{"formula": "Ba2ZrTiO6", "sg": "Amm2", "case": "-1.5% biaxial strain in the (001) plane", "xc": "PET-OMat-S (machine-learned potential)", "atomic volume [A^3/atom]": 14.2}
{"formula": "Co6SnGeSi", "sg": "P-6", "xc": "PBE", "atomic volume [A^3/atom]": 12.8}
{"formula": "LuScSi2O7", "sg": "C2", "case": "(100) in-plane biaxial strain of +1.2%", "xc": "MACE-MPA-0 (machine-learned potential)", "atomic volume [A^3/atom]": 12.4}
{"formula": "Ti2CoSi", "sg": "F-43m", "case": "(001) in-plane biaxial strain of +1%", "xc": "PBE", "atomic volume [A^3/atom]": 13.8}
{"formula": "Cd2SeTe", "sg": "P-4m2", "xc": "bond-order (force field)", "atomic volume [A^3/atom]": 30.6}
{"formula": "AgCuIn4", "sg": "I422", "case": "+1% uniaxial strain along [001]", "xc": "PET-MAD-S 1.6 (machine-learned potential)", "atomic volume [A^3/atom]": 21.0}
{"formula": "FeCo2NiB4", "sg": "Pm", "case": "(010) in-plane biaxial strain of -2%", "xc": "LDA", "atomic volume [A^3/atom]": 7.3}
{"formula": "Ca3Hf3Al2C2", "sg": "P-4m2", "xc": "PBE", "atomic volume [A^3/atom]": 20.6}
{"formula": "cubic sodium tungstate", "xc": "PET-MAD-S 1.6 (machine-learned potential)", "atomic volume [A^3/atom]": 13.3, "experiment": "volume = 13.59 Å³/atom (298 K, diffraction)"}
{"formula": "TiMoAl4", "sg": "Amm2", "case": "(010) in-plane biaxial strain of -2%", "xc": "PET-OMat-S (machine-learned potential)", "atomic volume [A^3/atom]": 15.3}
{"formula": "LuAu3Al7", "sg": "R-3c", "xc": "PBE", "atomic volume [A^3/atom]": 18.0, "experiment": "volume = 17.52 Å³/atom (diffraction)"}
{"formula": "ordered Sr0.5Ca0.5F2", "sg": "R-3m", "xc": "PET-MAD-S 1.6+D3(BJ) (machine-learned potential)", "atomic volume [A^3/atom]": 14.7}
{"formula": "Ge4S2SeTe", "sg": "Pm", "case": "(001) in-plane biaxial strain of +2%", "xc": "LDA", "atomic volume [A^3/atom]": 21.9}
{"formula": "W2TeO9", "sg": "P4/mmm", "case": "-2% biaxial strain in the (001) plane", "xc": "r²SCAN", "atomic volume [A^3/atom]": 13.1}
{"formula": "FeSbO4", "sg": "F222", "case": "+0.8% biaxial strain in the (100) plane", "xc": "CHGNet 0.3.0 (machine-learned potential)", "atomic volume [A^3/atom]": 13.2}
{"formula": "CaSrTi2O6", "sg": "P4mm", "xc": "r²SCAN", "atomic volume [A^3/atom]": 11.8}
{"formula": "alpha-cristobalite silica", "case": "-1% [110] uniaxial strain", "xc": "PET-OMAD-S (machine-learned potential)", "atomic volume [A^3/atom]": 14.7, "experiment": "unstrained SiO2 (P41212): volume = 14.36 Å³/atom (301 K, diffraction)"}
{"formula": "CoSi", "sg": "P63/mmc", "case": "started as wurtzite", "xc": "PBEsol", "atomic volume [A^3/atom]": 14.5}
{"formula": "nickel bromide", "sg": "P4_2/mnm", "xc": "LDA", "remark": "doubtful: a missing or small moment may come from starting with too little spin, or none", "atomic volume [A^3/atom]": 20.4, "experiment": "NiBr2 (R-3m): volume = 24.21 Å³/atom (diffraction)"}
{"formula": "Cd2Zn3SeTe4", "sg": "R3m", "case": "at 1.5 GPa", "xc": "Stillinger-Weber (force field)", "atomic volume [A^3/atom]": 28.5}
{"formula": "ZrPtS4", "sg": "P2/m", "case": "-3% [010] uniaxial strain", "xc": "PET-OMat-S+D3(BJ) (machine-learned potential)", "atomic volume [A^3/atom]": 19.7}
{"formula": "ScCu2GaO4", "sg": "P-3m1", "case": "(0001) in-plane biaxial strain of +3%", "xc": "PBEsol", "atomic volume [A^3/atom]": 12.3}
{"formula": "SbAlP2", "sg": "P-4m2", "xc": "MS2", "atomic volume [A^3/atom]": 24.5}
{"formula": "AgCuSn2", "sg": "P4mm", "xc": "LDA", "atomic volume [A^3/atom]": 19.4}